Computed values

We ran HSE06+D3(BJ) on 1T-MoS₂ (under 4 GPa) and found that its V/N is 15.4 Å³ per atom. Measurements on MoS2 (R3m) at ambient pressure find a volume of 17.68 Å³/atom (diffraction).
When trigonal Ga₄Al₂As₃Sb₃ (P3m1) ((0001) plane strained biaxially by +1.5%) is calculated with MACE-MPA-0 (machine-learned potential), the strain energy per atom is 4.092 meV/atom and the average of the two in-plane principal stresses (tension taken as positive) is 1.605 GPa.
When monoclinic C₁₂H₆N₂O₂S (P2₁/c) (under 2 GPa) is calculated with LDA (remark: doubtful: the result may have an error that comes from the set-up or the analysis), the hole effective mass (harmonic mean over directions) is 2.679 m0.
We ran WC on tetragonal HfFePd₆ (P4/mmm) ((001) plane strained biaxially by -2.4%) and found that its net spin moment is 0.53 μ_B/atom.
When orthorhombic Ge₃Si (Pmma) is calculated with r²SCAN, the formation energy per atom is 0.01 eV atom⁻¹.
We ran HSE06 on monoclinic BaNaNiF₆ (C2) and found that its net spin moment is 0.11 μ_B/atom.
We ran rVV10 on C10H24P2O4 (C2/m) (at 2 GPa) and found that its m_e* is 2.11 m0.
We ran AK13 on rhombohedral HgZn₃Se₂Te₂ (R3m) and found that its calculated electronic band gap is 0.71 eV.
When PbO2 (Pnma) (+1.5% biaxial strain in the (010) plane) is calculated with r²SCAN, the lattice parameter a is 8.222 Å, the lattice parameter b is 3.483 Å, the lattice constant c is 5.727 Å, the density is 9.687 g cm⁻³, the mean distance to the closest neighbouring atom is 2.225 Å and the minimum first-shell distance around Pb is 2.204 Å. When unstrained PbO2 (plattnerite, P42/mnm) is measured, the density is 9.64 g/cm³.
We ran PBEsol on monoclinic CoPdB₂ (P2₁/c) and found that its mean density of states in a window of roughly ±0.4 eV centred on E_F is 0.468 states/eV per atom.
When tetragonal La₂Pt₂Pd₂P₃ (I4̄m2) is calculated with HSE06, the mean density of states in a window of roughly ±0.2 eV centred on E_F is 0.189 states/eV per atom.
We ran rMS-RPBEl on trigonal Hf₂ZrNbS₈ (P3m1) (under 8 GPa) and found that its mean density of states in a window of roughly ±0.4 eV centred on E_F is 0.229 states/eV per atom.